Computed values

Crystal; Space group; System; lab value; Functional; Theoretical electronic band gap [eV]
wolframite-type ScTaO4; P2/c; -; -; vdW-DF; 4.11
bct silicon; I4/mmm, #139; at 4 GPa; Si (Fd-3m) at ambient pressure: band gap 1.11 eV (300 K); r2SCAN0; 1.33
ZrSeHI; Cm, #8; -; -; DD-RSH-CAM; 2.50
GaV2C; R3m, #160; -; -; HSE12s; 0.00
Cd3Mg2S5; Imm2, #44; -; -; PBEsol; 1.63
SnTlYI6; P312, #149; -; -; HSE06; 3.45
Ga5PAsSb3; R3m; +1.6% biaxial strain in the (10-10) plane; -; LDA; 0.00
Nb3Sb; Pm-3n; at 4 GPa; Nb3Sb (Pm-3n) at ambient pressure: band gap 0 eV (a metal, no gap); HSE06; 0.00
Rb3CsTeSe; I2_12_12_1, #24; -; -; HSE06; 2.53
In7P2As3Sb2; R3m, #160; -; -; HSEsol; 0.00
AgSeF6; Fm-3m, #225; -; -; MS1; 0.00
Pd2Ca; Imma, #74; -; -; HSE06; 0.00